{"compound": "3C-SiC", "space_group": "F-43m", "observed": "bulk modulus 224 GPa (β (cubic))", "method": "GGA-PBEsol", "B0 [GPa]": 222}
{"compound": "Ta2AlC MAX phase", "space_group": "P63/mmc", "observed": "bulk modulus 251 GPa (MAX phase)", "method": "r2SCAN+rVV10", "B0 [GPa]": 212}
{"compound": "tetragonal zircon BiVO4", "space_group": "I41/amd", "observed": "BiVO4 (C2/c): bulk modulus 150 GPa", "method": "BLYP", "B0 [GPa]": 100}
{"compound": "monoclinic niobium selenide NbSe3", "space_group": "P21/m", "method": "OFR2, Reuss's bound, as under hydrostatic pressure", "B0 [GPa]": 31}
{"compound": "CsCl-type LaAg", "observed": "bulk modulus 48.9 GPa (270 K, from measured elastic constants)", "method": "BEEF-vdW", "B0 [GPa]": 48}
{"compound": "Na2Mg(CO3)2", "space_group": "R-3", "observed": "bulk modulus 71.1 GPa (single crystal, synchrotron single-crystal XRD in a diamond-anvil cell to 13.7 GPa)", "method": "AM05, Reuss's bound, as under hydrostatic pressure", "B0 [GPa]": 58}
{"compound": "cubic BaSnO3", "space_group": "Pm-3m", "observed": "bulk modulus 145.8 GPa (polycrystal, 95% dense, ultrasonic pulse-echo)", "method": "HSE06+D3", "B0 [GPa]": 170}
{"compound": "cubic SrF2", "observed": "bulk modulus 71.4 GPa (adiabatic)", "method": "GGA-PBE", "B0 [GPa]": 65}
{"compound": "hexagonal ytterbium silver germanide YbAgGe", "space_group": "P-62m", "method": "GGA-PBE", "B0 [GPa]": 67}
{"compound": "xenotime-type LuPO4", "observed": "bulk modulus 169.3 GPa (Hill average of elastic constants measured by Brillouin scattering)", "method": "PBE, Reuss's bound, as under hydrostatic pressure", "B0 [GPa]": 135}
{"compound": "beta-FeB", "space_group": "Pnma", "observed": "bulk modulus 248 GPa (powder, X-ray diffraction in a diamond anvil cell to 24 GPa)", "method": "r2SCAN0", "B0 [GPa]": 174}
{"compound": "fcc Ni", "observed": "bulk modulus 176 GPa (fcc, commercial purity)", "method": "r²SCAN", "B0 [GPa]": 221}
{"compound": "rutile ZnF2", "space_group": "P42/mnm", "observed": "bulk modulus 105 GPa", "method": "MS2", "B0 [GPa]": 115}
{"compound": "cubic praseodymium ruthenium phosphide PrRu4P12", "space_group": "Im-3", "observed": "bulk modulus 207 GPa (give or take 12, at room temperature, by x-ray diffraction under pressure, on a powder)", "method": "optB86b-vdW", "B0 [GPa]": 167}
{"compound": "otavite (CdCO3)", "space_group": "R-3c", "observed": "bulk modulus 97 GPa (calcite structure, powder, 300 K, high-pressure energy-dispersive XRD)", "method": "BEEF-vdW, Reuss's bound, as under hydrostatic pressure", "B0 [GPa]": 80}
{"compound": "corundum-type Ti2O3", "space_group": "R-3c", "observed": "bulk modulus 206.44 GPa (α-Al2O3 type, 296 K, isothermal, Hill average of single-crystal constants, ultrasonic pulse)", "method": "GGA-PBEsol", "B0 [GPa]": 232}
{"compound": "alpha-Mn3O4", "observed": "bulk modulus 137 GPa (hausmannite, powder, isothermal, K' assumed 4, diamond anvil cell XRD)", "method": "MS2", "B0 [GPa]": 140}
{"compound": "skutterudite CoSb3", "observed": "bulk modulus 84 GPa (skutterudite)", "method": "BLYP", "B0 [GPa]": 68}
{"compound": "MnSiO3 clinopyroxene", "observed": "bulk modulus 102 GPa (clinopyroxene P21/c)", "method": "revPBE, Reuss's bound, as under hydrostatic pressure", "B0 [GPa]": 109}
{"compound": "kagome-staircase Ni3V2O8", "observed": "bulk modulus 139 GPa (orthorhombic kagome staircase, 298 K, third-order Birch-Murnaghan fit, synchrotron X-ray diffraction)", "method": "RPBE", "B0 [GPa]": 116}
{"compound": "rock-salt BaS", "space_group": "Fm-3m", "observed": "bulk modulus 55.6 GPa", "method": "optB88-vdW", "B0 [GPa]": 46}
{"compound": "orthorhombic CaZrO3", "observed": "bulk modulus 154 GPa", "method": "r2SCANh", "B0 [GPa]": 167}
{"compound": "rock-salt NbC", "space_group": "Fm-3m", "observed": "bulk modulus 281 GPa (powder, synchrotron X-ray diffraction in a diamond anvil cell to 38 GPa)", "method": "DFT-LDA", "B0 [GPa]": 335}
{"compound": "rhombohedral GdFe3(BO3)4", "space_group": "R32", "method": "optB86b-vdW, Reuss's bound, as under hydrostatic pressure", "B0 [GPa]": 158}